DFT results

With HSE06, we obtain for Ag4BiSn [P4/mmm] a calculated band gap of 0.0 eV.
Calculations on NiCu2Pt [P4/mmm] (on the lattice of NiCu2In) with r2SCAN yield a calculated band gap of 0.0 eV.
With TM, we obtain for Hf3Mg2 [R-3m] a calculated band gap of 0.0 eV.
Calculations on I6Rb2Se [Fm-3m] with HSEsol yield a calculated band gap of 1.5 eV.
Calculations on Al2CaSe6Zn2 [P1] with DD-r²SCANH yield a calculated band gap of 3.5 eV.
Calculations on AgLuSSe [R-3m] ((11-20) biaxial strain, ε = -1.5%) with HISS yield a calculated band gap of 2.7 eV.
With HSE06, we obtain for PdSe2 [Pnnm] a calculated band gap of 0.0 eV. As measured, PdSe2 (layered pentagonal, Pbca) has a band gap of 0.49 eV (300 K, photoconductor spectral response).
Calculations on BaHMgP [P63mc] (-3% biaxial strain parallel to (0001), zero out-of-plane strain) with HSE06 yield a calculated band gap of 1.7 eV.
With DD-r²SCANH, we obtain for Al3As2Sb [I-4m2] ((001) biaxial strain, ε = -4.5%) a calculated band gap of 1.4 eV.
Calculations on MnNa2SnTe4 [P-4] with HSE12 yield a calculated band gap of 1.8 eV.
With PBEsol, we obtain for F6ScTl [R-3] a calculated band gap of 4.1 eV.
Calculations on Ag2MgGeS2Se2 [Fmm2] with B1WC yield a calculated band gap of 1.4 eV.
With HISS, we obtain for Ge6SiC [P3m1] (+1.5% biaxial strain in the (0001) plane, other dimensions held) a calculated band gap of 0.0 eV.
Calculations on PbLa2SnO6 [R3] with r²SCAN+rVV10 yield a calculated band gap of 3.1 eV.
Calculations on Ge2Si [P-3m1] ((0001) biaxial strain, ε = +1.5%) with GFN1-xTB (tight binding) yield a calculated band gap of 0.0 eV.
With HSE06, we obtain for LaSi2 [P63mc] a calculated band gap of 0.0 eV. As measured, LaSi2 (C_c) has a band gap of 0 eV (a metal, no gap).
With HISS, we obtain for ordered KIBr0.5Cl0.5 [P1] a calculated band gap of 3.4 eV.
With HISS+SOC, we obtain for O6Sr3Y2 [I4/mmm] a calculated band gap of 4.9 eV.
Calculations on Al3AsNP [Imm2] ((001) biaxial strain, ε = -1%) with HSE06 yield a calculated band gap of 1.0 eV.
Calculations on BaCa4Cd [P4/mmm] (-1.5% biaxial strain in the (001) plane) with r2SCAN yield a calculated band gap of 0.0 eV.
With HSE06, we obtain for ordered Ba0.5Ca0.5HOAt [Cm] a calculated band gap of 3.6 eV.
With HSE06, we obtain for Au2Ba [P6/mmm] a calculated band gap of 0.0 eV.
With HSE12s, we obtain for CSScY [R3m] a calculated band gap of 0.4 eV.
With HSE06, we obtain for KNb3O10Sr2 [P4/mmm] a calculated band gap of 2.9 eV.